1T-platinum(IV) selenide (-1.5% biaxial strain in the (0001) plane) was studied in PBE+D3(BJ), where its strain normal to the (0001) plane equals 2.188 %.

Within DFT-PBE, zinc tin trioxide in R3c, rhombohedral (-2.4% biaxial strain in the (0001) plane) is found to have a hole mass (harmonic mean over directions) of 1.773 m_e, an energy relative to the unstrained cell of 14.51 meV/atom and a mean in-plane stress, positive in tension of -8.146 GPa.

Within DFT (LDA), tetragonal SiS2 in I-42d (-1.5% biaxial strain in the (001) plane) is found to have a theoretical smallest direct gap of 2.634 eV.

Al₂InP₃ in P3m1, trigonal (-3.6% biaxial strain in the (0001) plane, other dimensions held) was studied in GW (G0W0 from PBE), where its theoretical band gap equals 1.5 eV.

Si2N2O in Cmc21 (+2% uniaxial strain along [100], other dimensions held) was studied in DFT-HSE06, where its theoretical band gap equals 6.2 eV.

Ga3P2As in P3m1 was studied in DFT (LDA), where its density equals 4.691 g/cm³, its mean distance to the nearest neighbour equals 2.349 Å, its lattice constant a equals 3.865 Å, its lattice constant c equals 9.468 Å and its mean distance from the Ga site to its 4 nearest neighbours equals 2.367 Å.

GaInP₂ in P3m1, trigonal (+1.6% biaxial strain in the (0001) plane) was studied in PET-OMat-S (machine-learned potential) (remark: without LO-TO splitting), where its highest zone-center phonon frequency equals 334 cm-1. Measurements on unstrained GaInP2 (alloy, F-43m) find a highest zone-centre phonon of 372 cm⁻¹ (infrared transmission).

Within PBE0+D3(BJ), Ti₂SrCaO₆ in Pmm2, orthorhombic is found to have a theoretical smallest direct gap of 4.697 eV.

Within DFT-PBEsol, InCd3 in Pm-3m is found to have a density of states within about 0.2 eV of the Fermi level of 0.333 states/eV per atom, a mean Fermi velocity of 14.50 10⁵ m/s, a shear modulus (Hill average) of 6.32 GPa, a Young's modulus (Hill average) of 18.30 GPa, an elastic constant C11 of 88.38 GPa and an elastic constant C12 of 41.98 GPa.

NbSiC₂ in P3m1, trigonal (-2% biaxial strain in the (0001) plane) was studied in DFT-PBE, where its volume equals 12 Å³/atom.

Within PBE0, BaAl2TiO6 in R32 is found to have a theoretical band gap of 3.5 eV.

zinc aluminate spinel (-2.4% biaxial strain in the (001) plane) was studied in DFT-PBEsol (remark: doubtful), where its hole mass (harmonic mean over directions) equals 0.948 m_e.

Within MS2, SnIn in P6₃/mmc, hexagonal is found to have a theoretical band gap of 0.0 eV. As measured, SnIn (phase not stated) has a band gap of 0 eV (a metal, no gap).

CoLaO₂S in Pmm2, orthorhombic was studied in rev-vdW-DF2, where its volume equals 15 Å³/atom.

W₆TaTi in Pmmm, orthorhombic (+0.8% biaxial strain in the (001) plane) was studied in DFT-r2SCAN, where its volume equals 16 Å³/atom.

Nb₂TiZrN₄ in R3m, rhombohedral (-1% biaxial strain in the (0001) plane) was studied in DFT-PBEsol (remark: doubtful), where its energy relative to the unstrained cell equals 3.364 meV/atom.